Calculated properties

When ordered Ta₀.₇₅Nb₀.₂₅C [No. 12] (+1% biaxial strain in the (001) plane) is calculated with DFT-LDA, the average volume per atom is 10.9 Å3/atom.
We ran rigid-ion Morse (force field) on TiSi₂O₆ [No. 21] (P2 order with 33% unlike pairs) and found that its average volume per atom is 15.4 Å3/atom.
We ran r2SCAN meta-GGA on Ru₉Pt [No. 187] (at 1.5 GPa) and found that its average volume per atom is 13.6 Å3/atom.
We ran DFT (PBE) on AlB2-type CrB2 [P6/mmm] (at 8 GPa) and found that its average volume per atom is 7.4 Å3/atom. As measured, CrB2 (P6/mmm) at ambient pressure has a volume of 7.82 Å³/atom (diffraction).
When Cu₂NiSe₃ [No. 187] is calculated with DFT (PBE), the average volume per atom is 19.9 Å3/atom.
We ran DFT-LDA on Ba2LuNbO6 [P4/mmm] (P4/mmm order with 33% unlike pairs) and found that its average volume per atom is 14.2 Å3/atom.
When wurtzite BAs [P63mc] is calculated with DFT (PBEsol), the average volume per atom is 13.6 Å3/atom. Experimentally, BAs (F-43m) has a volume of 13.63 Å³/atom (diffraction).
We ran PET-OMat-S (machine-learned potential) on Rb2ScAgBr6 [Fm-3m] (+4.5% biaxial strain in the (111) plane) and found that its average volume per atom is 35.2 Å3/atom.
When Li2PbMgP2O8 [P-3] (-0.8% uniaxial strain along [11-20]) is calculated with CHGNet 0.3.0 (machine-learned potential), the average volume per atom is 11.2 Å3/atom.
We ran bond-order (force field) on Cd2SeTe [P3m1] (+1.6% biaxial strain in the (0001) plane) and found that its average volume per atom is 31.3 Å3/atom.
We ran DFT (PBEsol) on LiAsP₃O₁₀H [No. 5] and found that its average volume per atom is 16.5 Å3/atom.
We ran DFT-LDA on ordered Mg₀.₄Cd₀.₆O [No. 44] and found that its average volume per atom is 14.0 Å3/atom.
We ran r2SCAN+rVV10 on In4TeSe2S [P3m1] and found that its average volume per atom is 30.1 Å3/atom.
We ran PBE+D3(BJ) on WVS₂Se₂ [No. 156] and found that its average volume per atom is 18.2 Å3/atom.
We ran MACE-MPA-0 (machine-learned potential) on ZnZr2 [I4/mmm] and found that its average volume per atom is 20.4 Å3/atom.
When SbO₂ [No. 225] is calculated with PW91, the average volume per atom is 12.9 Å3/atom. Experiment gives SbO2 (Pna21) a volume of 12.81 Å³/atom (diffraction).
When SnGeSi10 [Cm] is calculated with DFT (PBE), the average volume per atom is 21.7 Å3/atom.
We ran DFT (PBE) on SnGeO₂S₂ [No. 65] (at 16 GPa) and found that its average volume per atom is 14.1 Å3/atom.
We ran SevenNet-l3i5 (machine-learned potential) on MoSiC2 [P63mc] (+2% biaxial strain in the (0001) plane) and found that its average volume per atom is 11.8 Å3/atom.
We ran DFT-LDA on δ′-NbN and found that its average volume per atom is 10.3 Å3/atom. As measured, NbN (P63/mmc) has a volume of 10.55 Å³/atom (diffraction).
We ran PET-OMat-S (machine-learned potential) on CrPdOSe [Pm] (remark: doubtful: it relaxed to a cell whose proportions differ from the given one's by over 8%) and found that its average volume per atom is 16.0 Å3/atom.
We ran DFT (PBEsol) on Ti3Cu2Al2 [I4mm] (-1.5% biaxial strain in the (001) plane) and found that its average volume per atom is 14.4 Å3/atom.
When Heusler Ni2MnSn [Fm-3m] (+1.6% biaxial strain in the (111) plane) is calculated with DFT-LDA, the average volume per atom is 13.1 Å3/atom. In the lab, unstrained Ni2MnSn (Fm-3m) shows a volume of 13.91 Å³/atom (diffraction).
When Cd2SSe [P3m1] is calculated with DFT (PBEsol), the average volume per atom is 26.5 Å3/atom.